Computed values

| compound | space group | case | functional | remark | cell volume per atom [Å3/atom] | measured |
|---|---|---|---|---|---|---|
| C₂₀H₂₄N₄O₁₀ | P-1, no. 2 | under an applied pressure of 1.5 GPa | r²SCAN+D3(BJ) | doubtful: the cell isn't fully relaxed | 8 | C20H24N4O10 (P-1) at ambient pressure: volume 9.40 Å³/atom (90 K, diffraction) |
| VHfSi | P-62m, no. 189 | - | PET-OMat-S (machine-learned potential) | - | 16 | - |
| Al₄CoIr₅ | P4/mmm, no. 123 | under an applied pressure of 5 GPa | DFT (PBEsol) | - | 13 | - |
| C₁₄H₄S₁₂ | P-1, no. 2 | under an applied pressure of 2 GPa | CHGNet 0.3.0+D3(BJ) (machine-learned potential) | - | 13 | C14H4S12 (P-1) at ambient pressure: volume 15.67 Å³/atom (292 K, diffraction) |
| RhKCs₂F₆ | Fm-3m, no. 225 | - | SG4 | - | 19 | - |
| Hf₂Ca₃Te₇ | I4/mmm, no. 139 | - | DFT (PBEsol) | - | 32 | - |
| Ag₃PS₄ | I-42m, no. 121 | (001) biaxial strain, ε = -1% | DFT (PBEsol) | - | 21 | unstrained Ag3PS4 (Pmn21): volume 21.32 Å³/atom (diffraction) |
| Pd₃Co | R-3m, no. 166 | - | DFT (PBEsol) | - | 14 | - |
| TlKO | C2/m, no. 12 | +1.6% uniaxial strain parallel to [100] | PET-OMat-S (machine-learned potential) | - | 25 | unstrained TlKO (C2/m): volume 23.41 Å³/atom (diffraction) |
| Bi₂PdSrO₆ | R3, no. 146 | - | DFT-LDA | - | 14 | - |
| Pb2GeSi | R3m | - | PET-MAD-S 1.6 (machine-learned potential) | - | 31 | - |
| RuGaF6 | R-3 | - | HSE06 hybrid DFT | - | 12 | - |